Computed values

* monoclinic Zn5STe4 (Cm), point defect Ga_Zn (next to 4 Te), substituted fraction x = 1/25: HSE06 hybrid DFT calculated maximum gap around the Fermi energy 1.751 eV, calculated HOMO-LUMO energy gap ΔEHL 0.000 eV
* hexagonal AuCu6Ga (P-6m2): r2SCAN meta-GGA lattice parameter along the a axis 5.250 Å, unit-cell parameter c 4.248 Å
* rhombohedral MgPb3Se2Te2 (R3m), neutral point defect V_Pb (site 2 of 3), 32-atom simulation cell, with respect to the elemental phases: r2SCAN+rVV10 defect formation enthalpy ΔHf 2.2 eV
* IrPtGe4, (110) surface slab, thickness ≈ 8 Å, Co substituted for the outermost Ir: optB88-vdW average DOS within approximately ±0.2 eV of the Fermi level 0.562 states/eV per atom
* tetragonal HfTiMoPd (P4mm): PET-OMAD-S (machine-learned potential) lowest optical phonon frequency at Γ (imaginary shown as negative) 107.3 cm^-1
* rhombohedral Ga4AlP5 (11-20) (R3m), 3.8-Å-thick slab: DFT (PBEsol) calculated VBM–CBM gap 1.8 eV
* monoclinic InCl3 (C2/m): BEEF-vdW Voigt–Reuss–Hill shear modulus 6.87 GPa, VRH Young's modulus 17.93 GPa, Poisson's ratio (Hill) 0.304
* tetragonal NbAu (P4/mmm): HSE06 hybrid DFT average DOS within approximately ±0.2 eV of the Fermi level 0.501 states/eV per atom, average vF 8.291 10⁵ m/s
* orthorhombic WMoC2 (Imm2), point defect S_C (next to 4 Mo and 2 W), substituted fraction x = 1/16: HSE06 hybrid DFT energy of substitution 0.3 eV
* orthorhombic Ag4Zn2Al (Cmmm), point defect Sn_Al, substituted fraction x = 1/4: SOGGA11 average DOS within approximately ±0.4 eV of the Fermi level 0.278 states/eV per atom
* β-NaFeO2-type MgSiN2: RS-DDH calculated maximum gap around the Fermi energy 6.265 eV, calculated HOMO-LUMO energy gap ΔEHL 6.265 eV; vs experiment: band gap 5.6 eV (wurtzite-type superstructure, orthorhombic, powder, X-ray absorption and emission spectroscopy)
* tetragonal Cs2ZnSnTe4 (I-42m), point defect Pb_Sn, substituted fraction x = 1/4: HSE06 hybrid DFT calculated maximum gap around the Fermi energy 1.226 eV, calculated HOMO-LUMO energy gap ΔEHL 1.226 eV
* rhombohedral CuO2 (R-3m), 2D sheet, 2 monolayers: r2SCAN+D3(BJ) work function 7.9 eV
* tetragonal Mn2IrCo2NiGa2 (P-4m2): DFT (PBEsol) average DOS within approximately ±0.4 eV of the Fermi level 0.545 states/eV per atom, spin polarization near the Fermi level 30.71 %, maximum site-projected spin moment 3.067 μB
* TiTaWAl, (110) surface slab, thickness ≈ 12 Å, Cu substituted for the outermost Al: r2SCAN meta-GGA work function 4.6 eV
* monoclinic Pd6CuIn5 (C2/m): DFT (PBEsol) average DOS within approximately ±0.4 eV of the Fermi level 0.378 states/eV per atom
* MgGa2SiN4 (I-42m), (100) surface, 11.4 Å film: PBEsol+D3(BJ) ionisation energy 5.8 eV
* tetragonal Fe2TlS2 (I4/mmm), point defect Mn_Fe, substituted fraction x = 1/10: DFT-LDA (remark: doubtful: it includes the strain energy of another functional's geometry) energy of substitution 0.1 eV
* Li3PSe4 (I-42m): HSE06 hybrid DFT calculated VBM–CBM gap 3.0 eV
* tetragonal HfFe4Ge2 (P4_2/mnm): r2SCAN meta-GGA mean atomic volume 14 Å³ per atom
* TiSn4S5Se5, neutral point defect S_Se (site 5 of 5) in a sheet, cell size N_atoms = 30: HSE06 hybrid DFT calculated maximum gap around the Fermi energy 1.160 eV, calculated HOMO-LUMO energy gap ΔEHL 1.160 eV
* Zr2Sn (Pnma), (100) surface, 5.9 Å film: HSE06 hybrid DFT (remark: doubtful: it includes the strain energy of another functional's geometry) specific surface energy 1.6 J/m2
* Mg2LaAs2 (P-3m1): DFT (PBEsol) lowest optical phonon frequency at Γ (imaginary shown as negative) 118.8 cm^-1
* trigonal CrAlF6 (P-31c): r2SCAN meta-GGA lattice parameter along the a axis 4.728 Å, unit-cell parameter c 8.716 Å
* tetragonal Nb2Rh9Zn (P4/mmm): r2SCAN meta-GGA average DOS within approximately ±0.4 eV of the Fermi level 0.794 states/eV per atom
* monoclinic Fe4B3 (001) (C2/c), 7.4-Å-thick slab: r2SCAN meta-GGA average DOS within approximately ±0.2 eV of the Fermi level 0.509 states/eV per atom, spin polarization near the Fermi level -16.02 %, maximum site-projected spin moment 2.715 μB
* Ru2Co2NiAl5 (R-3m), (11-20) surface, 4.1 Å film: r2SCAN meta-GGA average DOS within approximately ±0.2 eV of the Fermi level 0.658 states/eV per atom, spin polarization near the Fermi level -19.67 %, maximum site-projected spin moment 1.653 μB
* Y4CuZn2Ga (R-3m): MACE-MPA-0 (machine-learned potential) bulk elastic modulus 64 GPa
* trigonal Co3AgCu2 (11-20) (P3m1), 7.7-Å-thick slab: r2SCAN meta-GGA mean nearest-neighbour (NN) spacing 2.414 Å, shortest interatomic distance 2.296 Å
* orthorhombic Ti2Co3NiSi4 (C222): r2SCAN meta-GGA average DOS within approximately ±0.4 eV of the Fermi level 0.608 states/eV per atom
* monoclinic Si8CGe7 (Pm): PET-MAD-S 1.6 (machine-learned potential) ΔEf 0.1 eV/atom
* monoclinic V4Rh (010) (C2/m), 8.3-Å-thick slab: optB88-vdW work function 4.7 eV